First-principles data

| Compound | Symmetry | Case | measured | Functional | Total magnetic moment per atom [μB/atom] |
|---|---|---|---|---|---|
| Co5PtNi2 | I4/mmm | - | - | DFT-LDA | 1.25 |
| Co4Al3Sn | P4/mmm | on the lattice of Co4Al3Ge | - | PBEsol+SOC | 0.11 |
| PtNi | R-3m | - | Ni0.5Pt0.5 (alloy, Fm-3m): saturation moment per atom = 0.22 μB (average moment per atom) | GAM | 0.54 |
| Sr2RuZnO6 | I4/m | - | - | DFT (r2SCAN) | 0.20 |
| L12 FePd3 | - | at 10 GPa | FePd3 (Cu3Au type, Pm-3m) at ambient pressure: saturation moment per atom = 1.06 μB (300 K) | MS-PBEl | 1.11 |
| Co4AlSi3 | Im-3m | - | - | hybrid DFT (HSE06) | 0.42 |
| Hf4Zr2TiCrN4 | Imm2 | - | - | DFT-LDA | 0.00 |
| Fe2Co3 | I4/mmm | - | - | hybrid DFT (HSE06) | 2.32 |